Zr3Ge3N8 (No. 5), -1% biaxial strain in the (100) plane by PBEsol => hole conductivity effective mass (directional harmonic mean) 0.930 m₀, elastic strain energy 1.339 meV atom⁻¹, ⟨σ∥⟩ (tension positive) -1.624 GPa
La2ScTiO6 (No. 123), at 1.5 GPa by PBE => density of states within about 0.2 eV of the Fermi energy 0.484 states/eV per atom, degree of spin polarisation around EF 18.18 %
HfSiC2 (No. 156) by HSE06 => calculated Eg (direct) 1.275 eV
PbSi11 (P3m1) by LDA => volume per atom 20.7 Å³/atom
ordered Cd0.5Mg0.375Zn0.125Te (No. 119), at 1.5 GPa by MACE-MPA-0+D3(BJ) (machine-learned potential) => volume per atom 32.4 Å³/atom
rhombohedral BaTiO3 (R3m) by GLLB-SC => hole conductivity effective mass (directional harmonic mean) 1.928 m₀
Cs3NbO8 (No. 121) by r2SCAN => crystal density 4.492 g/cm^3, mean nearest-neighbour distance 1.902 angstrom, length of lattice vector a 7.438 angstrom, lattice parameter c 8.280 angstrom, mean distance between the Cs site and its first-shell neighbors 3.220 angstrom [experiment: a = 7.395 Å (powder X-ray diffraction)]
TaAsBr (No. 164) by PBE+D3(BJ) => crystal density 9.188 g/cm^3, mean nearest-neighbour distance 2.630 angstrom, length of lattice vector a 3.320 angstrom, lattice parameter c 25.42 angstrom, mean distance d_avg of the 6 nearest atoms from the As site 2.760 angstrom
ScGe2InTe5 (P3m1) by rVV10 => volume per atom 30.3 Å³/atom
gallium orthotantalate (GaTaO4) (No. 36) by HSE06@PBE => calculated Eg (direct) 3.934 eV
Na4FeO3 (No. 9), spins ferromagnetic by HSE06 => calculated electronic band gap 1.91 eV
ordered Ge1.5Si1.5N4 (No. 174), -2.25% biaxial strain in the (0001) plane by PET-OMAD-S (machine-learned potential) => elastic strain energy 16.14 meV atom⁻¹, ⟨σ∥⟩ (tension positive) -10.18 GPa